Task: estimate the r2SCAN result for tetragonal Al2GaP2As [#107].
Answer: cell volume per atom 17.0 A^3/atom

Q: What does r2SCAN give for tetragonal Sr3Mg4Y [#123]?
A: The electronic density of states near the Fermi level (within about 0.2 eV) is 0.895 states/eV per atom, the Hill-averaged shear modulus GH is 15.27 GPa, the Young's modulus (Voigt–Reuss–Hill average) is 37.95 GPa, the elastic constant C11 is 34.75 GPa, the elastic constant C12 is 20.20 GPa and the elastic constant C13 is 19.22 GPa.

Q: What does PBEsol give for UAs [Fm-3m]?
A: The elastic constant C12 is 7.42 GPa, the elastic constant C44 is 8.52 GPa, the maximum local spin moment is 1.843 μB and the Hill-averaged Poisson ratio is 0.334.
Experiment gives it an ordered moment of 2.2 μB (for U).

Task: estimate the r2SCAN+rVV10 result for triclinic C18H8B2N4O4 [#2] (under an applied pressure of 2 GPa) (remark: doubtful).
Answer: electron band mass 2.10 m₀

Task: estimate the PBEsol result for NbFe2Pd8 [C2/m].
Answer: formation energy -0.21 eV/atom

Q: What does HSE06 give for orthorhombic Ga4BAs2Sb3 [#44]?
A: The theoretical lowest direct bandgap is 0.916 eV.

Q: What does LDA give for corundum-type V2O3 [R-3c] (+1% biaxial strain in the (11-20) plane) (remark: doubtful)?
A: The ΔE vs. the undeformed cell is 2.350 meV atom⁻¹ and the avg. in-plane stress (+ = tension) is 4.104 GPa.

Q: What does MACE-MPA-0 (machine-learned potential) give for tetragonal Ca4AgO5 [#87]?
A: The elastic constant C11 is 131.6 GPa, the elastic constant C12 is 102.0 GPa, the elastic constant C13 is 70.29 GPa, the elastic constant C33 is 196.2 GPa and the elastic constant C44 is 61.13 GPa.

Task: estimate the LDA result for monoclinic Mo5Cr [#12].
Answer: electronic density of states near the Fermi level (within about 0.2 eV) 0.664 states/eV per atom

Task: estimate the MACE-MPA-0 (machine-learned potential) result for monoclinic Ga5Te6 [#12].
Answer: formation energy -0.24 eV/atom

Q: What does PBEsol give for Ga5NPAs3 [P1] (Cm order with 37% unlike pairs) (remark: doubtful: it relaxed to a cell whose proportions differ from the given one's by over 8%)?
A: The theoretical electronic band gap is 0.00 eV.

Q: What does PBEsol give for orthorhombic Ba2GaSe [#63] (+4.5% shear, axes [100] and [001])?
A: The electronic density of states near the Fermi level (within about 0.2 eV) is 0.731 states/eV per atom, the ΔE vs. the undeformed cell is 6.352 meV atom⁻¹ and the shear stress component is 1.296 GPa.

Task: estimate the LDA result for tetragonal InGaSb2 [#123] (+1% strain applied along the [110] axis).
Answer: cell volume per atom 25.4 A^3/atom

Q: What does HSE06 give for cubic MnCo2In [#225] (using the MnCo2Al cell parameters)?
A: The theoretical electronic band gap is 0.00 eV.

Task: estimate the PET-OMat-S (machine-learned potential) result for Co2Pd2Ni3 [C2/m] (remark: without LO-TO splitting).
Answer: maximum zone-center phonon frequency (no LO-TO splitting) 251 1/cm

Task: estimate the AM05+SOC result for tetragonal FeCoPt2 [#123] (using the MoCoPt2 cell parameters).
Answer: magnetic moment 1.37 Bohr magnetons per atom

Task: estimate the r2SCAN result for orthorhombic Pd3ZnO6 [#65].
Answer: median of the optical transition energies 2.669 eV

Task: estimate the PBEsol result for trigonal Li9Mg2GeO3 [#164].
Answer: lowest zone-centre optic mode frequency (negative when imaginary) 41.11 1/cm

Q: What does HSE06 give for orthorhombic Ta2MoO8 [#65]?
A: The theoretical lowest direct bandgap is 1.370 eV.

Task: estimate the r2SCAN result for monoclinic C4H7I2NSe2 [#9].
Answer: theoretical lowest direct bandgap 2.438 eV

Task: estimate the PBEsol result for hexagonal BaMoSe3 [#194].
Answer: cell volume per atom 24.7 A^3/atom

Task: estimate the r2SCAN result for Pt3Ni4 [Immm] (spins alternating (010) planes).
Answer: magnetic moment 0.00 Bohr magnetons per atom

Task: estimate the r2SCAN result for hexagonal CoPdS2 [#187].
Answer: cell volume per atom 15.4 A^3/atom

Task: estimate the SOGGA11 result for RhCu4Ag4 [I4/mmm].
Answer: electronic density of states near the Fermi level (within about 0.2 eV) 0.387 states/eV per atom

Q: What does v2-sregTM give for trigonal Sn4TiSe8Te2 [#156]?
A: The electronic density of states near the Fermi level (within about 0.4 eV) is 0.295 states/eV per atom.

Q: What does MACE-MPA-0 (machine-learned potential) give for tetragonal TiCuAl2 [#123] (remark: doubtful: it relaxed to a cell whose proportions differ from the given one's by over 8%; without LO-TO splitting)?
A: The maximum zone-center phonon frequency (no LO-TO splitting) is 267 1/cm.

Task: estimate the PET-MAD-S 1.6 (machine-learned potential) result for cubic Zr6AgAu [#200].
Answer: B0 101 GPa

Task: estimate the MACE-MPA-0 (machine-learned potential) result for tetragonal GeMg4O5 [#139].
Answer: elastic constant C44 58.43 GPa, Hill-averaged Poisson ratio 0.298, polycrystalline longitudinal elastic wave velocity vl 7.349 km s⁻¹, polycrystalline transverse sound velocity 3.944 km s⁻¹ and Debye temperature from elastic constants 593.9 K

Q: What does B3PW91 give for cubic Ba2AlBiO6 [#225]?
A: The theoretical electronic band gap is 1.66 eV.

Q: What does EAM (force field) give for tetragonal Ti5WCo4 [#123]?
A: The lowest zone-centre optic mode frequency (negative when imaginary) is 67.88 1/cm.

Task: estimate the LAK result for orthorhombic NbMnFe [#74].
Answer: electronic density of states near the Fermi level (within about 0.2 eV) 1.135 states/eV per atom

Task: estimate the GAM result for delta-GaSe [P63mc] (+4.5% shear strain between [1-100] and [11-20]) (remark: doubtful).
Answer: electron band mass 0.13 m₀
As measured, unstrained GaSe (hexagonal, P63/mmc) has an electron mass of 1.6 m_e (along c).